At the DFT (r2SCAN) level, the (112̄0) Pb₂CdTe₃ surface (P3̄m1) (slab thickness = 11.1 Å) shows a calculated bandgap of 1.04 eV.
According to HSEsol+SOC, the (11-20) surface of TiVMo2N4 (P3m1) (5.6 Å film) has a calculated bandgap of 0.00 eV.
At the HSE06@PBE level, a sheet of SnGeSSe (P2₁/m) (thickness of 2 layers) shows a calculated bandgap of 1.31 eV.
At the HSE06+D3 level, Ca₆SO₂Cl₆ (P3̄1m) shows a calculated bandgap of 5.22 eV.
According to hybrid DFT (HSE06), a (111) film of Cu₂P (slab thickness of about 12 Å) has a calculated bandgap of 0.00 eV.
At the HSE06+D3 level, a sheet of H2P2ZrO6 (P-3) (2 layers) shows a calculated bandgap of 6.26 eV.
According to DFT (LDA), the (1 0 0) VCr₇ surface (I4/mmm) (slab thickness = 4.0 Å) has a calculated bandgap of 0.00 eV.
According to DFT-PBEsol, LiCeSn2 (Cmcm) has a calculated bandgap of 0.00 eV.
According to HSE12s, Au₂Sn (I4/mmm) has a calculated bandgap of 0.00 eV.
At the hybrid DFT (HSE06) level, the (1 0 0) RuNi₄Al₅ surface (C2/m) (slab thickness = 11.8 Å) shows a calculated bandgap of 0.00 eV.
According to TM, a (110) film of K₂Li₂SnTe₄ (~9 Å thick, indexed on the ordered crystal's axes) has a calculated bandgap of 1.64 eV.
At the hybrid DFT (HSE06) level, the (0 1 0) TiIr surface (Cmcm) (slab thickness = 12.2 Å) shows a calculated bandgap of 0.00 eV. In experiments on bulk TiIr (phase not stated), the band gap is 0 eV (a metal, no gap).
At the PBEsol+DMFT level, Mg2PbMnO6 (R3) shows a calculated bandgap of 1.76 eV.
At the MS0 level, a sheet of aurous iodide (AuI) (C2/m) (layer number N = 1) shows a calculated bandgap of 1.79 eV.
According to r2SCAN-L, MgPt₂Si₂ (C2/m) has a calculated bandgap of 0.00 eV.
At the hybrid DFT (HSE06) level, the (101̄1) Nb₂Mo₃ surface (R3̄m) (slab thickness = 11.2 Å) shows a calculated bandgap of 0.00 eV.
At the HISS level, CaScNi2Al4 (Amm2) shows a calculated bandgap of 0.00 eV.
According to DFT-PBEsol, the (112̄0) Co₃Cu₅ surface (R3̄m) (slab thickness = 6.2 Å) has a calculated bandgap of 0.00 eV.
According to SCAN+rVV10, the (0 0 1) IrInO₄ surface (P2/c) (slab thickness = 5.3 Å) (remark: doubtful: so small a gap may close between the k-points) has a calculated bandgap of 0.04 eV.
At the HISS+SOC level, Pb7S2Se2Te3 (P-1) shows a calculated bandgap of 0.23 eV.
At the DFT (LDA) level, the (11-20) surface of CsBr3 (R-3m) (16.0 Å film) shows a calculated bandgap of 1.75 eV.
At the hybrid DFT (HSE06) level, IrNi₃CuAl₅ (P4mm) shows a calculated bandgap of 0.00 eV.
At the optPBE-vdW level, the (1 0 1) MgLa₂Cu₂ surface (P4/mbm) (slab thickness = 7.0 Å) shows a calculated bandgap of 0.00 eV.
At the hybrid DFT (HSE06) level, the (112̄0) facet of vanadium aluminium carbide (V₂AlC) (R3m) (slab thickness = 7.2 Å) shows a calculated bandgap of 0.00 eV. When bulk V2AlC (MAX phase) is measured, the band gap is 0 eV (metallic, no gap).
According to HSE06@PBE, the (100) surface of rutile GeO2 (P42/mnm) (4.4 Å film) has a calculated bandgap of 4.42 eV. In the lab, bulk GeO2 (rutile, P42/mnm) shows a band gap of 4.68 eV (10 K, optical absorption).
According to MS-PBEl, the (1 0 1) BaIn₂Te₄ surface (P4/nbm) (slab thickness = 13.6 Å) has a calculated bandgap of 1.32 eV.
According to hybrid DFT (HSE06), Pd₄Cu₃In₂ (C2/m) has a calculated bandgap of 0.00 eV.
At the hybrid DFT (HSE06) level, the (001) surface of CaRhSn2 (Cmcm) (7.5 Å film) shows a calculated bandgap of 0.00 eV.
At the HSEsol level, the (1 0 1) Sc₄ZrAg surface (P4/mmm) (slab thickness = 9.3 Å) shows a calculated bandgap of 0.00 eV.
At the hybrid DFT (HSE06) level, orthorhombic-I HfO2 (Pbca) shows a calculated bandgap of 5.96 eV. In experiments on HfO2 (monoclinic, P21/c), the band gap is 5.7 eV.
According to HISS+SOC, the (010) surface of Be2ZnTe3 (Cc) (18.3 Å film) has a calculated bandgap of 2.55 eV.
According to hybrid DFT (HSE06), the (100) surface of HfNb4N5 (I4/m) (3.5 Å film) has a calculated bandgap of 0.00 eV.